We ran r2SCAN on HfN [P63/mmc] (no spin) and found that its volume per atom is 11.6 Å^3/atom. In the lab, HfN (Fm-3m) shows a volume of 11.53 Å³/atom (diffraction). When Y₅Si₄ [Pnma, orthorhombic] is calculated with r2SCAN, the volume per atom is 23.4 Å^3/atom. When PrBi₇Zr₆O₂₄ [P1, triclinic] is calculated with r2SCAN, the G is 51 GPa and the E is 125 GPa. When the (101) surface of PdCd [P4/mmm] is calculated with r2SCAN, the WF is 4.47 eV. We ran r²SCAN, for its lowest face on Mn₂Pd₆Cu [P4₂/mnm, tetragonal] and found that its γs is 1.53 J/m² and its Φ is 4.78 eV. We ran r2SCAN on Ca₃Ni₆Sb₄As₂ [Immm, orthorhombic] and found that its volume per atom is 18.8 Å^3/atom. When TlIn3Se4 [I422] is calculated with r²SCAN, averaged at 300 K, over all directions, the mean hole effective mass mh* is 0.49 mₑ. When CaYAl₄ [F4̄3m, cubic] (start: r²SCAN) is calculated with G₀W₀@r²SCAN, the quasiparticle renormalization factor Z at EF from G₀W₀ on top of r²SCAN is 0.72, the band narrowing at EF from r2SCAN to G0W0 is 0.00 % and the occupied quasiparticle bandwidth from one-shot GW on r2SCAN is 9.24 eV. When the (110) surface of TaON [C2/m] is calculated with G₀W₀@r²SCAN, with the vacuum from r²SCAN, the EA (G0W0) is 4.01 eV and the G₀W₀ ionization energy (IE) of the lowest-energy facet is 7.51 eV. We ran r²SCAN+rVV10 on magnesium chromite (MgCr₂O₄) [Fd3̄m, cubic] and found that its magnetization M is 0.00 μB per atom. We ran HSE06 on Sr₂SmBiO₆ [P2₁/c, monoclinic] (remark: 4f levels left out) and found that its calculated lowest direct bandgap is 4.11 eV and its calculated SOC-corrected band gap is 3.82 eV. When FeCo5Al4 [R-3m] is calculated with r2SCAN, the mean formation energy of a set of vacancies is 1.40 eV. We ran r2SCAN on Sc₇NbMo₁₂O₄₈ [P1, triclinic] (remark: the magnetic order is undecided) and found that its magnetization M is 0.03 μB per atom. When a (110)-oriented Ca₂Fe₇O₁₁ surface [C2/m, monoclinic] is calculated with r²SCAN+U+rVV10, the surface energy σ is 1.35 J/m². When wurtzite-kesterite Ag₂ZnSiS₄ is calculated with the study of doping limits (r²SCAN, against HSE06's band edges), the upper limit of the Fermi level under n-type doping, measured down from the CBM is 1.17 eV and the lowest Fermi level attainable by p-type doping, referenced to the VBM is 0.30 eV. When Hf2ZrN4 [Cmcm] (anion: N) is calculated with r2SCAN, the hydrolysis reaction energy ΔE for NH₃ generation is -1.57 eV per H₂O. We ran r2SCAN on a (010)-oriented Ta₁₁OsSi₂₄ surface [C2, monoclinic] and found that its surface energy σ is 2.26 J/m². We ran PBEsol on a (213̄0)-oriented hexagonal tungsten carbide surface and found that its surface energy σ is 4.23 J/m². In experiments on WC (P-6m2), the mean surface energy is 2.8 J/m². When Mn₃CoSi₄ [R3, rhombohedral] is calculated with r²SCAN+rVV10, the elongation of the equilibrium morphology is 1.03, the flatness of the minimum-surface-energy crystal shape is 1, the mean surface energy of the equilibrium morphology is 2.10 J/m², the formation energy of a 5-nanometer particle is -0.182 eV atom⁻¹ and the ECS sphericity is 0.96. When the Neᵢ defect in Cu₁₃Ge₂ [P1̄, triclinic] is calculated with r2SCAN, the relaxation volume of one Ne interstitial is 22.9 Å3 and the change in total magnetization of the cell upon insertion of one Ne atom is 0.00 μ_B. We ran HSE06 on monazite-type calcium sulfate and found that its calculated lowest direct bandgap is 8.21 eV. When the (001) surface of Y3Si6N11 [P4bm] is calculated with r2SCAN (remark: may be polar), the surface energy σ is 2.26 J/m². When Ce₃B₂N₄ [Immm, orthorhombic] is calculated with r2SCAN (remark: the magnetic order is undecided), the largest site-resolved magnetic moment is 0.83 μ_B, the μ_0M_s is 0.21 T, the modulus of the electron spin polarization P(EF) is 67 % and the energy by which FM order is favored over the best competing order is 2 meV per magnetic atom. We ran r2SCAN on a (130)-oriented Sc₃IrO surface [Cmcm, orthorhombic] and found that its WF is 3.59 eV. When Ni₅Be₃ [Cmmm, orthorhombic] is calculated with r2SCAN, the crystallographic density Dx is 7.20 g/cm^3, the energy relative to competing phases is 64 meV atom⁻¹, the atomisation energy per atom is 4.61 eV atom⁻¹ and the D(EF) is 0.45 per eV per atom. When Cu₂BeSiTe₄ [I4̄2m, tetragonal] is calculated with r²SCAN+rVV10, the formation energy is -0.17 eV atom⁻¹. When rock salt yttrium monotelluride is calculated with r2SCAN, the formation energy is -1.52 eV atom⁻¹. We ran r2SCAN on Fe3Pd4Cu [P4/mmm] and found that its volume per atom is 13.6 Å^3/atom. We ran r2SCAN on Pt₇InGe₂ [I4/mmm, tetragonal] and found that its compression modulus is 208 GPa. When the Oᵢ defect in ordered Ge₀.₅Si₀.₅S₂ [I4̄, tetragonal] is calculated with r2SCAN, the relaxation volume of one O interstitial is 19.2 Å3 and the change in total magnetization of the cell upon insertion of one O atom is 0.00 μ_B. We ran r²SCAN+rVV10 on α-silver gallium oxide and found that its compression modulus is 166 GPa. Experimentally, it has a bulk modulus of 169 GPa (3-layer polytype, powder, synchrotron XRD to 9.7 GPa). When half-Heusler ZrIrAs [F-43m] is calculated with r2SCAN, the crystallographic density Dx is 10.38 g/cm^3, the energy relative to competing phases is -47 meV atom⁻¹ and the atomisation energy per atom is 6.28 eV atom⁻¹.